formula & space group & system & experiment & method & remark & result \\
\hline
Sc8As4S3 & C2/m & - & - & HSE06 hybrid DFT & - & density of states N(E) averaged over approximately E$_{F}$ ± 0.4 eV 0.338 states/eV per atom \\
Ni$_{7}$In$_{3}$ & C2/m & - & - & PET-OMat-S (machine-learned potential) & - & E$_{form}$ -0.05 eV per atom \\
ZnSiAsP & I2$_{1}$2$_{1}$2$_{1}$ & - & - & DFT (PBEsol) & - & mass per unit volume 4.138 g/cm3; average nearest-neighbor distance 2.315 Å; lattice constant a 5.449 Å; b 5.491 Å; unit-cell parameter c 10.70 Å; mean bond length at the P site for 4-fold coordination 2.317 Å \\
InAl4P4As & Imm2 & - & - & DFT (PBEsol) & - & average volume per atom 21.8 Å³ per atom \\
Ti4CoIr3 & Cmmm & - & - & r2SCAN meta-GGA & - & density of states N(E) averaged over approximately E$_{F}$ ± 0.4 eV 0.827 states/eV per atom; spin polarization ratio near the Fermi energy 9.93 %; largest atomic spin magnetic moment 1.743 μ_B; TiIr–TiCo mixing energy (P4/mmm endmembers as reference) -25.76 meV per atom \\
ScBr$_{2}$I & C2/m & sheet, 1L nanosheet & - & r2SCAN+D3(BJ) & - & IP 7.07 eV \\
tungsten trisulfide (WS$_{3}$) & P6/mmm & - & - & DFT (PBEsol) & - & density of states N(E) averaged over approximately E$_{F}$ ± 0.4 eV 0.500 states/eV per atom \\
r-TiAl$_{2}$ & - & Mn incorporated on the Al sublattice (next to 8 Al and 4 Ti), on 1 of 16 sublattice sites & - & r2SCAN meta-GGA & doubtful & energy of substitution 0.43 eV \\
stannite Cu$_{2}$HgSiTe$_{4}$ & - & Sb incorporated on the Te sublattice, on 1 of 16 sublattice sites & - & HSE06 hybrid DFT & doubtful: it includes the strain energy of another functional's geometry & energy of substitution 1.17 eV \\
Ca$_{10}$LiIn & P-1 & - & - & PET-OMat-S (machine-learned potential) & - & speed of sound (shear waves, polycrystal) 2.124 km s⁻¹; Debye characteristic temperature from elastic data 209.3 K \\
CaPt$_{3}$Al$_{2}$ & P6/mmm & neutral Al vacancy, 36 atoms per supercell & - & HSE06 hybrid DFT & - & density of states N(E) averaged over approximately E$_{F}$ ± 0.4 eV 0.272 states/eV per atom \\
HfIr$_{2}$In & I4/mmm & neutral Ir-on-Hf antisite defect, 32-site supercell, all Δμ = 0 relative to the elemental phases & - & r2SCAN meta-GGA & - & formation energy 3.34 eV \\
pseudolyonsite (copper(II) orthovanadate) & - & Ta incorporated on the vanadium sublattice, on 1 of 4 sublattice sites & undoped Cu3V2O8 (P-1): band gap 2.18 eV (powder, diffuse reflectance) & HISS & not the ground state & calculated largest spacing between adjacent energy levels near the Fermi level 3.618 eV; calculated energy separation between the highest filled and lowest empty states 3.618 eV; total spin magnetic moment of the cell 6 μ_B; largest atomic spin magnetic moment 0.801 μ_B \\
MgNiP & P6$_{3}$/mmc & B incorporated on the P sublattice, on 1 of 8 sublattice sites & - & TPSS & - & density of states N(E) averaged over approximately E$_{F}$ ± 0.4 eV 0.449 states/eV per atom \\
SrCaLa$_{2}$In$_{4}$ & R-3m & Sn incorporated on the In sublattice (14-fold site), on 1 of 16 sublattice sites & - & HSE06 hybrid DFT & - & density of states N(E) averaged over approximately E$_{F}$ ± 0.4 eV 0.533 states/eV per atom \\
NiAs-type aluminum phosphide & P6$_{3}$/mmc & Na incorporated on the Al sublattice, on 1 of 24 sublattice sites & - & AM05 & doubtful & density of states N(E) averaged over approximately E$_{F}$ ± 0.4 eV 0.272 states/eV per atom \\
PtAg$_{3}$ & Pm-3m & - & - & r2SCAN meta-GGA & - & density of states N(E) averaged over approximately E$_{F}$ ± 0.4 eV 0.297 states/eV per atom \\
CaZnSn & Pnma & (001) surface, 15.9 Å film & - & HSE06 hybrid DFT & doubtful: it includes the strain energy of another functional's geometry & surface energy σ 0.84 J/m² \\
NbMo$_{2}$Pt & Ama2 & - & - & DFT (PBEsol) & - & minimum optical phonon frequency ω$_{min}$ at the Γ point (imaginary modes negative) 73.56 cm⁻¹ \\
Zr$_{2}$Ti$_{3}$Ge$_{4}$ & P2$_{1}$/c & (010) surface, 3.4 Å slab & - & r2SCAN+D3(BJ)-ATM & doubtful: it includes the strain energy of another functional's geometry & surface energy σ 2.33 J/m² \\
ScInS3 & P21/m & sheet, 2 layers & - & r2SCAN+D3(BJ) & - & calculated E$_{gap}$ 2.14 eV \\
Hf$_{2}$PdSi$_{2}$ & Immm & (100) surface, 7.6 Å slab & - & r2SCAN meta-GGA & - & density of states N(E) averaged over approximately E$_{F}$ ± 0.2 eV 0.767 states/eV per atom \\
Y$_{3}$ScPt$_{12}$ & P4/mmm & - & - & vdW-DF2 & - & density of states N(E) averaged over approximately E$_{F}$ ± 0.4 eV 0.649 states/eV per atom \\
Ca$_{2}$ScPt$_{7}$P$_{3}$ & I-4m2 & neutral Pt vacancy (site 1 of 4), 26 atoms per supercell & - & r2SCAN+D3(BJ)-ATM & - & density of states N(E) averaged over approximately E$_{F}$ ± 0.4 eV 0.330 states/eV per atom \\
YPd$_{5}$Sn & P4/mmm & - & - & PET-OMAD-S (machine-learned potential) & - & elastic constant C$_{44}$ 63.44 GPa; ν$_{H}$ 0.341 \\
rock-salt PbTe & Fm-3m & Ni substituting for Pb, 1 in 16 & - & r2SCAN+rVV10 & - & energy of substitution 2.01 eV \\
SrYBS$_{4}$ & P2$_{1}$/m & Ge incorporated on the B sublattice, on 1 of 4 sublattice sites & - & DFT-LDA & doubtful: it includes the strain energy of another functional's geometry & energy of substitution 2.03 eV \\
K$_{2}$CuNbS$_{4}$ & Fddd & - & - & GW (G₀W₀@r2SCAN) & - & calculated largest spacing between adjacent energy levels near the Fermi level 3.444 eV; calculated energy separation between the highest filled and lowest empty states 3.444 eV \\
Pt$_{4}$In & Imma & (001) surface, 13.9 Å slab & - & HSE06 hybrid DFT & - & density of states N(E) averaged over approximately E$_{F}$ ± 0.2 eV 0.488 states/eV per atom \\
NbMoCr$_{4}$ & F-43m & vanadium incorporated on the Mo sublattice, on 1 of 4 sublattice sites & - & r2SCAN meta-GGA & - & density of states N(E) averaged over approximately E$_{F}$ ± 0.4 eV 1.188 states/eV per atom \\
BaMnP$_{2}$Se$_{8}$ & P-3 & (10-10) surface, 15.8 Å slab & - & DFT (PBEsol) & - & IP 5.54 eV \\
Ta$_{7}$Mo & Pmmm & neutral Ta vacancy (site 4 of 5), 32 atoms per supercell & - & r2SCAN+D3(BJ)-ATM & - & density of states N(E) averaged over approximately E$_{F}$ ± 0.4 eV 1.104 states/eV per atom \\